Computed values

1. Rb2Pt3S4 in Fmmm: HSE06 computed min. direct gap 2.64 eV, mass per unit volume 6.29 g/cm^3
2. ScV3O6 in P1: r²SCAN+U total magnetic moment per atom 0.00 Bohr magnetons per atom
3. CrOF in I41md: r²SCAN+rVV10 formation energy -2.56 eV atom⁻¹
4. mercuric bromide (HgBr2) in Pa-3: r²SCAN+rVV10 cell volume per atom 33.3 Å3/atom [experiment: HgBr2 (Cmc21): volume 32.73 Å³/atom (diffraction)]
5. CsTaN2 in I-42d: HSE06 computed band gap E_g 3.20 eV [experiment: CsTaN2 (Fd-3m): band gap 2.2 eV (powder, diffuse reflectance)]
6. CaIn2Te2I2 in P3m1: HSE06 computed band gap E_g 1.82 eV
7. Mo2CrSi6 in Fmmm: r2SCAN total magnetic moment per atom 0.00 Bohr magnetons per atom
8. BeMnF3 in Pm-3m: r²SCAN+U cell volume per atom 10.3 Å3/atom
9. NaLaZn2Sn2 in P63/mmc, no spin: r2SCAN bulk elastic modulus 42 GPa
10. Fe7RhH in Pmm2: r2SCAN computed band gap E_g 0.00 eV
11. CsLiSi2 in I-42d: r2SCAN formation energy -0.14 eV atom⁻¹
12. ZrBeB in P63/mmc: r2SCAN mass per unit volume 5.24 g/cm^3, decomposition energy ΔE_d (compound minus competing phases) 7 meV atom⁻¹, cohesive energy 5.86 eV atom⁻¹, density of states at the Fermi level 0.36 per eV per atom
13. Yb2Pt3 in Cmce: r2SCAN cell volume per atom 20.5 Å3/atom
14. NaMn2SbSe in I4mm: r2SCAN maximum atomic magnetic moment μ_max 4.05 μ_B, magnetic polarization J 0.00 T, magnetic energy difference ΔE = E_other − E_FM (lowest-energy other order) -390 meV per magnetic atom
15. As4O4Cl12 in I-4: r²SCAN+D4 total magnetic moment per atom 0.00 Bohr magnetons per atom
16. MnNbO4 in I41md: PBE mass per unit volume 5.17 g/cm^3, decomposition energy ΔE_d (compound minus competing phases) 27 meV atom⁻¹, cohesive energy 6.11 eV atom⁻¹ [experiment: MnNbO4 (rutile, P42/mnm): density 5.02 g/cm³ (293 K, pycnometry)]
17. YCuOSe in P4/nmm: HSE06 computed band gap E_g 2.43 eV [experiment: optical gap 2.58 eV (tetragonal, powder, direct, diffuse reflection)]
18. Sr2MnRuO6 in I4/m: HSE06 cell volume per atom 11.9 Å3/atom
19. KPrO2 in R-3m: r2SCAN (remark: 4f moments left out) total magnetic moment per atom 0.00 Bohr magnetons per atom
20. NdFe2SiC in Cmcm, no spin: PBE cell volume per atom 13.9 Å3/atom
21. Gd3O2Cl5 in P21/m: r²SCAN+rVV10 mass per unit volume 5.75 g/cm^3, decomposition energy ΔE_d (compound minus competing phases) 26 meV atom⁻¹, cohesive energy 5.64 eV atom⁻¹
22. Cs6TlTe2 in Immm: PBE maximum atomic magnetic moment μ_max 0.94 μ_B, magnetic polarization J 0.00 T, magnetic energy difference ΔE = E_other − E_FM (lowest-energy other order) -107 meV per magnetic atom
23. NaAgS in Fddd: PBE shear modulus 9 GPa, Young modulus 26 GPa
24. PbGeF6 in P-1: r2SCAN cell volume per atom 12.8 Å3/atom